At the HSE06+D3 level, rhombohedral scandium trichloride (#148) shows a computed band gap of 5.36 eV.
According to PBEsol+DMFT, hexagonal Mo2SnC (#187) (using the Mo2GaC cell parameters) has a computed band gap of 0.00 eV.
According to WC, tetragonal YZr2N3 (#139) has a computed band gap of 0.00 eV.
At the DFT (LDA) level, rhombohedral LuTlTe2 (#166) shows a computed band gap of 0.00 eV.
At the HSEsol+SOC level, hexagonal Ti5Zr (#189) (using the Ti5Ta cell parameters) shows a computed band gap of 0.00 eV.
At the hybrid DFT (HSE06) level, tetragonal SrHfNiAs2 (#119) (using the SrTiNiAs2 cell parameters) (remark: doubtful) shows a computed band gap of 0.38 eV.
According to vdW-DF3-opt1, monoclinic LiC2O2 (#12) has a computed band gap of 2.17 eV.
At the HSE03 level, TaCo2B2 (I4/mmm) (-1.5% biaxial strain in the (110) plane) shows a computed band gap of 0.00 eV.
Experimentally, In0.5Al0.5P (zincblende random alloy, F-43m) has a smallest direct gap of 2.6 eV (film, low-temperature optical absorption). According to M11, InAlP2 (R3m) (+3% biaxial strain in the (11-20) plane, other dimensions held) has a computed band gap of 6.45 eV.
According to OFR2, Ir2Pd3 (C2/m) has a computed band gap of 0.00 eV.
Experimentally, unstrained BP (F-43m) has a band gap of 2.1 eV. According to GFN1-xTB (tight binding), wurtzite BP (P63mc) (+1% biaxial strain in the (10-10) plane) has a computed band gap of 2.43 eV.
According to TPSS, cubic NbRuFe4 (#216) has a computed band gap of 0.00 eV.
At the r2SCAN+rVV10 level, monoclinic Zr2WS6 (#12) shows a computed band gap of 0.00 eV.
According to hybrid DFT (HSE06), trigonal CsMgSbBr6 (#149) (at a pressure of 6 GPa) has a computed band gap of 3.13 eV.
According to r2SCAN+SOC, tetragonal NbZr2CN2 (#107) has a computed band gap of 0.00 eV.
When unstrained TaTe2 (C2/m) is measured, the band gap is 0 eV (metallic, no gap). At the hybrid DFT (HSE06) level, hexagonal tantalum(IV) telluride (#194) (using the VTe2 cell parameters) shows a computed band gap of 0.00 eV.
According to hybrid DFT (HSE06), KScTe2 (P-3m1) has a computed band gap of 1.67 eV.
According to B3PW91, triclinic Zn2SnSiSb2P2 (#1) has a computed band gap of 1.63 eV.
According to hybrid DFT (HSE06), rhombohedral RbK4AuP2 (#166) has a computed band gap of 1.76 eV.
At the GLLB-SC level, trigonal BaCa2Bi2 (#164) shows a computed band gap of 2.32 eV.
According to DFT (r2SCAN), tetragonal SrGaN (#129) (-1% [100] uniaxial strain) has a computed band gap of 0.00 eV.
At the HSE06+D3(BJ) level, hexagonal ordered In0.25Al0.75Te (#186) shows a computed band gap of 1.13 eV.
According to DD-RSH-CAM, rhombohedral RbIrS2 (#166) has a computed band gap of 2.69 eV.
According to HSEsol, ZrNb3N4 (I4/mmm) has a computed band gap of 0.00 eV.